{"formula": "digallium triselenide", "sg": "C222", "xc": "HSE06 hybrid DFT", "E_f [eV atom⁻¹]": -0.68, "experiment": "Ga2Se3 (cubic, F-43m): formation enthalpy = -408.8 kJ/mol (298 K)"}
{"formula": "calcium hexafluorozirconate", "sg": "P42/m", "xc": "HSE06 hybrid DFT", "calculated band-gap energy [eV]": 8.77}
{"formula": "Cs2SrTe2O6", "sg": "R-3m", "xc": "r2SCAN+rVV10", "mass density [g/cm^3]": 4.93, "energy above the convex hull of competing phases [meV per atom]": 7, "atomisation energy per atom [eV atom⁻¹]": 4.21}
{"formula": "NiAs-type titanium monoantimonide", "xc": "r2SCAN meta-GGA", "mass density [g/cm^3]": 6.39, "energy above the convex hull of competing phases [meV per atom]": -59, "atomisation energy per atom [eV atom⁻¹]": 4.18, "density of states at the Fermi energy [per eV per atom]": 0.83}
{"formula": "Ga2Cu3NiSr2", "sg": "R3m", "xc": "r2SCAN+rVV10", "cell volume per atom [Å^3/atom]": 20.1}
{"formula": "SnCuPd2", "sg": "I4/mmm", "xc": "r2SCAN, from the optical spectrum", "conduction-electron plasma energy [eV]": 7.78}
{"formula": "OsCePN", "sg": "P4/nmm", "xc": "r2SCAN meta-GGA", "mass density [g/cm^3]": 9.93, "atomisation energy per atom [eV atom⁻¹]": 6.25, "density of states at the Fermi energy [per eV per atom]": 0.386}
{"formula": "uranyl metavanadate", "sg": "Pban", "xc": "r2SCAN, of the electrons alone, at long wavelengths", "refractive index": 2.542, "refractive index anisotropy (Δn)": 0.387}
{"formula": "2H-LiTaS2", "sg": "P63/mmc", "case": "temperature: 300", "xc": "Boltzmann equation in PBEsol", "isotropic average of κph at T = 300 K from the Peierls-Boltzmann equation at the PBEsol level [W/m-K]": 13.82}
{"formula": "InPb2TlS4", "sg": "Cmmm", "xc": "r2SCAN+rVV10", "frequency of the lowest-lying optical mode [cm^-1]": 37, "maximum phonon frequency ω_max at Γ (with NAC) [cm^-1]": 263}
{"formula": "CsGeBr2Cl", "sg": "Cmcm", "case": "gap: G0W0, wavelength: 589, thickness: 500", "xc": "r2SCAN+rVV10 with independent particles and G0W0's gap", "spread in the absorption edge across light polarizations [eV]": 0.66, "abs. coeff. (589 nm) [per μm]": 0.00, "IPA optical dielectric constant": 4.09, "Vd": 19.1}
{"formula": "Na2KB3O6", "sg": "C2", "xc": "r2SCAN meta-GGA", "E_f [eV atom⁻¹]": -2.42}
{"formula": "HgMg2Te3", "sg": "Imm2", "xc": "r2SCAN+rVV10 with independent particles and r2SCAN+rVV10's gap", "IPA optical dielectric constant": 7.05, "spread in the absorption edge across light polarizations [eV]": 0.09}
{"formula": "NaCdSb", "sg": "F-43m", "xc": "r2SCAN meta-GGA", "cell volume per atom [Å^3/atom]": 27.9}
{"formula": "BiGeSbO6", "sg": "P312", "xc": "HSE06 hybrid DFT", "calculated minimum vertical gap between the valence and conduction bands [eV]": 4.23, "mass density [g/cm^3]": 7.26, "energy above the convex hull of competing phases [meV per atom]": -8}
{"formula": "K2SiP2", "sg": "Ibam", "xc": "r2SCAN+rVV10", "dn_avg/dP [10⁻³ per GPa]": 11.94, "maximum stress-optic coefficient [per TPa]": 28.5, "largest longitudinal-mode acousto-optic figure of merit [10⁻¹⁵ s³/kg]": 17.96, "maximum Brillouin figure of merit n⁷p²/(ρv) [10⁻⁹ m² s/kg]": 976}
{"formula": "KSnVO4", "sg": "Cmcm", "xc": "r2SCAN+rVV10", "cell volume per atom [Å^3/atom]": 16.6}
{"formula": "ThBr2Cl2", "sg": "C2/m", "xc": "r2SCAN+rVV10 with independent particles and HSE06's gap, at 589 nm", "optical birefringence at λ = 589 nm (provided ħω is below the direct bandgap)": 0.101, "refractive index at 589 nm (for photon energies below the direct gap)": 1.92}
{"formula": "PuNi3-type Fe3Th", "xc": "r2SCAN meta-GGA", "transport spin polarisation Pt [%]": 17, "ωp,min over all directions [eV]": 2.84, "ωp (maximum over directions) [eV]": 3.07, "resistivity–MFP product [10⁻¹⁶ Ω m²]": 15.9, "resistivity–mean free path product along the most favorable axis [10⁻¹⁶ Ω m²]": 15.4, "(ρλ)_max (worst axis) [10⁻¹⁶ Ω m²]": 16.8}
{"formula": "Cd2LaSbO6", "sg": "R3", "xc": "r2SCAN meta-GGA", "mass density [g/cm^3]": 6.84, "atomisation energy per atom [eV atom⁻¹]": 4.59}
{"formula": "AuAgI2", "sg": "I-42d", "xc": "r2SCAN+rVV10", "mass density [g/cm^3]": 6.88, "energy above the convex hull of competing phases [meV per atom]": 123, "atomisation energy per atom [eV atom⁻¹]": 2.51}
{"formula": "Ac2PI", "sg": "R-3m", "xc": "r2SCAN meta-GGA", "cell volume per atom [Å^3/atom]": 35.0}
{"formula": "orthorhombic lithium gallium sulfide", "xc": "r2SCAN meta-GGA", "cell volume per atom [Å^3/atom]": 20.1, "experiment": "volume = 19.90 Å³/atom (diffraction)"}
{"formula": "KBiC2O6", "sg": "C2/c", "xc": "an optimally tuned hybrid (PBE-based, with a spin-orbit correction)", "calculated Eg,dir − Eg,fund (OT hybrid functional) [eV]": 0.02}
{"formula": "TlScGa2O6", "sg": "Cm", "xc": "r2SCAN meta-GGA", "electron effective mass m* [m_e]": 0.32}
{"formula": "Ni2LaGeP", "sg": "I4mm", "xc": "r2SCAN+rVV10", "cell volume per atom [Å^3/atom]": 16.2}
{"formula": "Zr5Te4", "sg": "I4/m", "xc": "r2SCAN, for the best-conducting or the mean polarisation", "first plasmon energy Ep (best-conducting or mean polarisation) [eV]": 18.21}
{"formula": "vacancy-ordered double perovskite rubidium hexabromostannate", "sg": "Fm-3m", "xc": "r2SCAN+rVV10", "ground-state exciton binding energy including lattice screening [eV]": 0.2091, "radius aX of the lowest-lying exciton (lattice polarisation included) [Å]": 7.4, "phonon energy ħω below which 90% of the lattice screening arises [meV]": 29, "fraction of the lowest exciton's binding energy lost to lattice screening [%]": 30, "direct-exciton binding energy Eb divided by the energy ħω of the highest polar modes": 7.14}
{"formula": "Cd2SeBr2", "sg": "R-3m", "xc": "r2SCAN+rVV10", "calculated Kane energy parameter of the lowest vertical band-to-band transition [eV]": 3.14, "calculated energy of the absorption threshold above the fundamental gap [eV]": 0.36}
{"formula": "NaWO3(OH)·H2O", "sg": "P21", "xc": "r2SCAN+rVV10", "cell volume per atom [Å^3/atom]": 9.6}
{"formula": "Co4CaLiSi4", "sg": "P4/mmm", "xc": "r2SCAN meta-GGA", "cell volume per atom [Å^3/atom]": 14.1}
{"formula": "TaSe2Br2", "sg": "C2/m", "xc": "HSE06 hybrid DFT", "calculated band-gap energy [eV]": 1.41}